MS0 gives ordered Hg0.4Zn0.3Cd0.3S0.6Te0.4 (space group Cm) (remark: doubtful: it includes the strain energy of another functional's geometry) a Hg2Cd3S3Te2–Hg2Zn3S3Te2 mixing energy (R3m endmembers as reference) of 1.692 meV atom⁻¹. HSE06 gives Mg3Ir2CuIn3 (10-10) (space group P-62m) (6.6-Å-thick slab) a DOS within ~0.2 eV of EF of 0.305 states/eV per atom. r2SCAN+D3(BJ) predicts that the (100) surface of Ti4Al (space group Imma) (6.6 Å film) has a DOS within ~0.2 eV of EF of 1.449 states/eV per atom. PBEsol gives a phosphorus substitutional on tellurium (next to 2 Cu) in YCuTe2 (space group P2/m) (1 of 16 replaced) (remark: doubtful: it includes the strain energy of another functional's geometry) a substitution energy E_sub of 0.38 eV. LDA gives MgTiCu4In2 (space group P4/mmm) a DOS within ~0.4 eV of EF of 0.354 states/eV per atom. HSE06 gives SrAlSiH (11-20) (space group P3m1) (12.6-Å-thick slab) an electron affinity (EA) of 3.17 eV. r2SCAN predicts that FeZn2 (001) (space group Cmcm) (6.3-Å-thick slab) has an average distance from each atom to its closest neighbor of 2.558 Å, a film thickness (nucleus to nucleus) of 4.722 Å and a minimum interatomic distance of 2.443 Å. r2SCAN predicts that an iodine substitutional on sulfur (site 2 of 3) in a sheet of MoVS3Se (dopant: I, 5.56%) (remark: doubtful) has a work function Φ of 5.99 eV. r2SCAN-L predicts that Pd2PtF9 (space group P321) (remark: doubtful: it includes the strain energy of another functional's geometry) has a PdF3–PtF3 mixing energy (P321 endmembers as reference) of -17.59 meV atom⁻¹. r2SCAN gives the neutral hydrogen interstitial in InGa2As2Sb (space group Cm) (periodic cell with 36 atoms) a max. displacement of host atoms of 0.715 Å. r2SCAN predicts that Ta4NbSe4 (space group I4/m) has a formation energy per atom of -0.57 eV/atom. HSE06 predicts that the (110) surface of Tl2S2Te (space group Cmc21) (17.8 Å film) has an E_vac − E_VBM of 4.76 eV. SG4 predicts that a strontium substitutional on barium in BaAu2In (space group R-3m) (1 of 8 replaced) has a DOS within ~0.4 eV of EF of 0.541 states/eV per atom. r2SCAN predicts that D03 Fe3Ga has a DOS within ~0.4 eV of EF of 0.746 states/eV per atom, a spin polarization ratio near the Fermi energy of -55.83 % and a largest on-site spin moment of 2.719 μ_B. As measured, it has an ordered moment of 2.5 μB (for Fe). r2SCAN predicts that a tantalum substitutional on copper in chalcopyrite CuGaSe2 (1 of 8 replaced) has an a-axis lattice constant of 5.653 Å, a unit-cell edge length c of 11.23 Å, an average distance from the impurity site to the 4 nearest atoms of 2.461 Å and a ΔV/V (per-atom volumes) of 2.823 %. r2SCAN predicts that a vanadium substitutional on tin in SrAg2SnS3Se (space group P1) (1 of 4 replaced) has an a-axis lattice constant of 6.307 Å, a lattice parameter b of 6.325 Å, a unit-cell edge length c of 6.349 Å, an average distance from the impurity site to the 4 nearest atoms of 2.285 Å and a ΔV/V (per-atom volumes) of -2.088 %.